Simulation summary

ordered Hf<sub>0.5</sub>Zr<sub>0.5</sub>O<sub>2</sub> (Pmn2<sub>1</sub>) / r2SCAN-L / atomic volume: 10.0 Å³/atom
ZrSi<sub>2</sub> (zirconium disilicide) (Cmcm) / DFT-LDA / atomic volume: 16.0 Å³/atom [experimental value: volume = 16.71 Å³/atom (diffraction)]
PbSi<sub>5</sub>C<sub>6</sub> (Pmm2) / GFN1-xTB (tight binding) / atomic volume: 12.0 Å³/atom
AuS<sub>2</sub>Cl (C222<sub>1</sub>) / SevenNet-0+D3(BJ) (machine-learned potential) / atomic volume: 23.9 Å³/atom